In experiments on unstrained GeO2 (P3121), the volume is 13.54 Å³/atom (298 K, diffraction). When α-quartz GeO2 [P3221] (+1.5% biaxial strain in the (11-20) plane) is calculated with CHGNet 0.3.0 (machine-learned potential), the volume per atom is 14.6 Å3/atom.

When InAlO3 [I4/mcm] is calculated with DFT-PBEsol, the volume per atom is 9.9 Å3/atom.

In experiments on unstrained TaRu (P4/mmm), the volume is 15.37 Å³/atom (diffraction). When TaRu [P4/mmm] (+2% biaxial strain in the (110) plane) is calculated with DFT-PBEsol, the volume per atom is 15.7 Å3/atom.

When monoclinic Al2GaIn2N5 [Cm, no. 8] is calculated with DFT (LDA), the volume per atom is 12.2 Å3/atom.

We ran WC on GeSnC [P3m1] and found that its volume per atom is 18.5 Å3/atom.

As measured, unstrained NiGe (Pnma) has a volume of 13.40 Å³/atom (diffraction). When orthorhombic NiGe [Pnma, no. 62] ((001) in-plane biaxial strain of +2%) is calculated with MACE-MPA-0 (machine-learned potential), the volume per atom is 13.9 Å3/atom.

We ran DFT-PBE on rhombohedral NbZrC2 [R-3m, no. 166] (-1.5% uniaxial deformation along [0001]) and found that its volume per atom is 11.9 Å3/atom.

When monoclinic Zn5CdO6 [Cm, no. 8] (-1% uniaxial deformation along [100]) is calculated with DFT-PBE, the volume per atom is 13.1 Å3/atom.

When cubic TiHfMg2O6 [Fm-3m, no. 225] is calculated with DFT-PBEsol, the volume per atom is 12.2 Å3/atom.

We ran PET-OMat-S (machine-learned potential) on tetragonal NiCo3Fe4 [I4/mmm, no. 139] ((100) in-plane biaxial strain of +2.4%) and found that its volume per atom is 11.8 Å3/atom.

When TaNb2C3 [Immm] (-1.2% biaxial strain in the (100) plane) is calculated with MACE-MPA-0 (machine-learned potential), the volume per atom is 11.2 Å3/atom.

When tetragonal ordered LiCl0.2Br0.8 [I4/mmm, no. 139] is calculated with PBEsol+D3, the volume per atom is 18.9 Å3/atom.

We ran PET-MAD-S 1.6 (machine-learned potential) on HfZr2TiO8 [Pm] (+0.5% uniaxial strain along [001]) and found that its volume per atom is 19.9 Å3/atom.

We ran DFT-PBEsol on YNi2B2C [I4/mmm] (at 5 GPa) and found that its volume per atom is 10.3 Å3/atom.

When Ga3AlN4 [Pmc21] (-1.5% uniaxial strain along [100]) is calculated with PET-OMAD-S (machine-learned potential), the volume per atom is 11.1 Å3/atom.

We ran DFT-r2SCAN on hexagonal WS3 [P6/mmm, no. 191] and found that its volume per atom is 27.6 Å3/atom.

We ran DFT-r2SCAN on CaTlBi [F-43m] and found that its volume per atom is 34.9 Å3/atom.

In experiments on ScNaF4 (P31) at ambient pressure, the volume is 12.50 Å³/atom (293 K, diffraction). We ran PET-OMat-S (machine-learned potential) on orthorhombic ScNaF4 [Cmmm, no. 65] (1 GPa) and found that its volume per atom is 14.1 Å3/atom.

When tetragonal Pd2LaP2 [I4/mmm, no. 139] is calculated with rVV10, the volume per atom is 18.3 Å3/atom.

When cubic Nb3HfC4 [P-43m, no. 215] is calculated with DFT-PBE, the volume per atom is 14.5 Å3/atom.

When monoclinic Ni3CoGe2Si2 [Pm, no. 6] is calculated with DFT-PBEsol, the volume per atom is 12.3 Å3/atom.

We ran DFT-PBEsol on rhombohedral Nb2LiRbO6 [R32, no. 155] and found that its volume per atom is 12.3 Å3/atom.

We ran SevenNet-l3i5 (machine-learned potential) on orthorhombic Al6NiRh2Ru3 [Immm, no. 71] and found that its volume per atom is 13.3 Å3/atom.

We ran PBE+U on Eu2ReB2 [Pnma] and found that its volume per atom is 21.7 Å3/atom.

When monoclinic ordered TiSi0.75Ge0.25 [P2/m, no. 10] ((001) in-plane biaxial strain of +2.4%) is calculated with DFT-PBEsol, the volume per atom is 15.0 Å3/atom.

We ran DFT-PBE on orthorhombic AlGaInSb3 [Imm2, no. 44] ((100) in-plane biaxial strain of -2%) and found that its volume per atom is 31.3 Å3/atom.

When orthorhombic NiHfGe2Si2 [F222, no. 22] is calculated with SevenNet-0 (machine-learned potential), the volume per atom is 15.6 Å3/atom.

We ran DFT-PBEsol on rhombohedral ordered EuGa0.5Al1.5 [R-3m, no. 166] and found that its volume per atom is 20.6 Å3/atom.

In experiments on Bi2Te2S (R-3m), the volume is 32.48 Å³/atom (diffraction). We ran r2SCAN+rVV10 on rhombohedral Bi2Te2S [R-3m, no. 166] and found that its volume per atom is 31.9 Å3/atom.

When KBr (Fm-3m) is measured, the volume is 35.94 Å³/atom (diffraction). When rock-salt KBr [Fm-3m] is calculated with DFT-PBEsol, the volume per atom is 34.8 Å3/atom.

When Y2Sc2GaN5 [I4/mmm] is calculated with PET-OMAD-S (machine-learned potential), the volume per atom is 12.3 Å3/atom.

When cubic B4Sb3P [P-43m, no. 215] is calculated with DFT-PBEsol, the volume per atom is 16.1 Å3/atom.